## α-Ga2O3
LDA results
calculated maximum gap around the Fermi energy: 2.722 eV
calculated E_gap (HOMO-LUMO): 2.722 eV
measured: band gap 5.1 eV (α, corundum)

## GaAlO3 (0001) (space group R-3), d_slab = 4.5 Å
WC results
electron affinity (EA): 3.27 eV

## rocksalt NbC
r2SCAN results
ΔHf: -0.70 eV atom⁻¹
measured: formation enthalpy -140.6 kJ/mol (fcc, 298 K)

## ZrNb3C2N2 (space group P3m1), neutral missing C atom (v_C) (next to 3 Nb and 3 Zr), 32-site supercell, all Δμ = 0 relative to the elemental phases
AM05 results
remark: doubtful: it includes the strain energy of another functional's geometry
formation energy: 1.49 eV

## K2PtC2, (11-20)-cut slab, slab thickness of about 10 Å, surface indexed in the ordered cell
HSE06@PBE results
electron affinity (EA): 1.45 eV

## Mg2CdZnS3O (space group Pm)
PBEsol results
ΔHf: -1.26 eV atom⁻¹

## In2NAs (space group R3m), neutral In vacancy (3-fold site), 52-atom cell, from the pure elements
r2SCAN results
remark: doubtful
formation energy: 2.25 eV

## MoSeTe (space group R3m), 2D sheet, 1 ML
optB86b-vdW results
remark: doubtful
electron affinity (EA): 4.41 eV

## CoNi3 (space group I4/mmm)
PBEsol results
near-Fermi-level density of states (DOS, window half-width ≈ 0.4 eV): 1.320 states/eV per atom
electron spin polarization in an energy window around EF: -65.95 %
maximum atom-resolved spin moment: 1.703 μB
measured: CoNi3 (alloy, Fm-3m): ordered moment 1.9 μB (for Co, neutron diffuse scattering)

## Sb4Se3Te3 (space group C2/m), (010) surface, 4.1 Å film
PBEsol+D3(BJ) results
calculated direct band gap: 1.335 eV

## CdZnTe2 (space group Cm), (010) surface, 11.1 Å film
HSE06@PBE results
ionization potential (IP): 5.67 eV

## CoCu (space group R-3m)
MEAM (force field) results
V/N: 11.6 Å^3/atom

## 1T-TaS2
r²SCAN+D3(BJ) results
near-Fermi-level density of states (DOS, window half-width ≈ 0.2 eV): 0.504 states/eV per atom
Fermi-surface average of vF: 5.324 10⁵ m/s

## Si4C3Ge (space group Amm2)
PBEsol results
near-Fermi-level density of states (DOS, window half-width ≈ 0.4 eV): 0.113 states/eV per atom

## ordered Mg0.5Zn0.5O (space group P-4m2), Ga replacing Zn (Ga_Zn), 1 in every 8 substituted
PBE results
lattice parameter a: 3.289 angstrom
lattice parameter c: 4.570 angstrom
avg. dopant–NN distance (4 neighbors): 1.911 angstrom
relative change in volume per atom: 0.921 %

## A15 Cr3Ge, vanadium replacing Cr, V doping level: 8.33%
PBEsol results
near-Fermi-level density of states (DOS, window half-width ≈ 0.4 eV): 0.713 states/eV per atom